DFT results

According to PBE+D3(BJ), ordered In0.25Ga0.75Te [P3m1] (in the unit cell of InGa3Se4) (remark: doubtful) has a polycrystalline shear modulus in the Voigt-Reuss-Hill approximation of 28.68 GPa, a VRH Young's modulus of 75.75 GPa, an elastic constant C11 of 112.0 GPa, an elastic constant C12 of 53.60 GPa, an elastic constant C13 of 46.25 GPa and an elastic constant C33 of 117.5 GPa. According to r2SCAN, VNi2Sb [Fm-3m] (in the unit cell of Ni2MnSb) has a near-Fermi-level density of states (DOS, window half-width ≈ 0.2 eV) of 0.848 states/eV per atom, a mean carrier speed at the Fermi energy of 2.454 10⁵ m/s, a spin polarisation in the vicinity of the Fermi level of 44.30 % and a largest local spin magnetic moment μ_spin of 2.015 μB. According to SevenNet-0+D3(BJ) (machine-learned potential), NaMgAs [P4/nmm] (+1.2% biaxial strain in the (001) plane) (remark: without LO-TO splitting) has a highest optical phonon frequency at Γ of 285 cm^-1. According to CHGNet 0.3.0 (machine-learned potential), ordered Sc0.75Al0.25N [Pm] ([100] axis strained uniaxially by +1%) has a cell volume per atom of 12.7 Å^3/atom. According to vdW-DF-cx, AlMn3Mg2S8 [R-3m] has a largest local spin magnetic moment μ_spin of 2.066 μB. At the revTPSS level, TiVO4 [P21/c] (remark: doubtful: it includes the strain energy of another functional's geometry) shows an E_f of -2.62 eV/atom. According to r2SCAN, Al3Ru2Ti3 [Pmm2] ([100] axis strained uniaxially by -0.8%) has a magnetization M of 0.20 μ_B/atom. At the r2SCAN level, LiH2OCl [Cmcm] ((100) plane strained biaxially by -0.75%) shows a strain energy of 0.231 meV/atom and an average of the two in-plane principal stresses (tension taken as positive) of -0.450 GPa. According to PET-MAD-S 1.6 (machine-learned potential), tetragonal rutile SnO2 ((110) plane strained biaxially by +2.4%) (remark: without LO-TO splitting) has a highest optical phonon frequency at Γ of 727 cm^-1. Experiment gives unstrained SnO2 (rutile, P42/mnm) a highest zone-centre phonon of 777 cm⁻¹ (single crystal, B2g mode). According to LDA, Sn8AuNi [C222] has an E_f of -0.14 eV/atom. According to PBEsol, BiIn [Fm-3m] has a cell volume per atom of 29.9 Å^3/atom. In the lab, BiIn (P4/nmm) shows a volume of 29.88 Å³/atom (diffraction). According to PBE, SnSi2O6 [C222] (in the unit cell of TiSi2O6) has a computed direct gap E_g,dir of 3.267 eV. At the MACE-MPA-0 (machine-learned potential) level, mixed-valence perovskite AuCsCl3 shows a cell volume per atom of 33.1 Å^3/atom. When AuCsCl3 (I4/mmm) is measured, the volume is 30.49 Å³/atom (diffraction). At the PBE level, CoPdSi [Pm] (remark: doubtful) shows a near-Fermi-level density of states (DOS, window half-width ≈ 0.4 eV) of 0.684 states/eV per atom. At the PBEsol level, HFeO2 [Pmn2_1] ((001) plane strained biaxially by +0.8%) shows a cell volume per atom of 6.9 Å^3/atom. Experimentally, unstrained HFeO2 (Cmc21) has a volume of 9.31 Å³/atom (diffraction). According to PET-OMat-S+D3(BJ) (machine-learned potential), ordered BiSbSe1.5Te1.5 [Cm] ([010] axis strained uniaxially by -3%) has a cell volume per atom of 29.9 Å^3/atom.